## CrMnPt6 (P4/mmm)
DFT (PBEsol) results
net spin moment: 0.84 μ_B/atom

## Mg4NiO5 (C2/m), spins parallel
DD-RSH-CAM results
net spin moment: 0.20 μ_B/atom

## Li2MoF6 (P312), -0.5% biaxial strain in the (0001) plane
OFR2 results
net spin moment: 0.22 μ_B/atom

## Fe5Pt2PdNi2 (P4/mmm), +1.2% biaxial strain in the (100) plane
r2SCAN meta-GGA results
net spin moment: 1.74 μ_B/atom

## CrCo3 (I4/mmm), -1% biaxial strain in the (001) plane
DFT (PBEsol) results
remark: doubtful
net spin moment: 0.38 μ_B/atom

## Fe3CoPtNi7 (Pmmm)
AM05 results
net spin moment: 1.27 μ_B/atom

## YCr2Ga2 (I4/mmm)
mBEEF results
net spin moment: 0.00 μ_B/atom

## SbCr2AlO6 (R3)
HSE06 hybrid DFT results
net spin moment: 0.60 μ_B/atom

## GdAg2In (P4/mmm), P4/mmm order with 33% unlike pairs
HSE06 hybrid DFT results
net spin moment: 1.80 μ_B/atom

## FeB (Pnma)
vdW-DF-cx results
net spin moment: 0.56 μ_B/atom
experiment: saturation moment per atom = 0.56 μB (FeB type, bulk magnetic measurements)

## BaVMnP2 (F222)
DFT (PBEsol) results
remark: not the ground state
net spin moment: 0.39 μ_B/atom

## TaFe2B4 (Immm)
WC results
net spin moment: 0.26 μ_B/atom

## MnCu4Al5 (P4/mmm), -2.25% biaxial strain in the (100) plane, other dimensions held
GAM results
net spin moment: 0.21 μ_B/atom

## FeNi (P4/mmm), on the lattice of FePt
PBEsol+SOC results
net spin moment: 1.75 μ_B/atom
experiment: unstrained Fe0.5Ni0.5 (alloy, Fm-3m): saturation moment per atom = 1.65 μB (magnetisation)

## Y2CoNi4Ge3 (P-4m2)
DFT (PBEsol) results
remark: doubtful
net spin moment: 0.21 μ_B/atom

## Mn5FePt2Ni8 (P-1), -3% biaxial strain in the (001) plane, other dimensions held
DFT (PBEsol) results
remark: doubtful
net spin moment: 0.78 μ_B/atom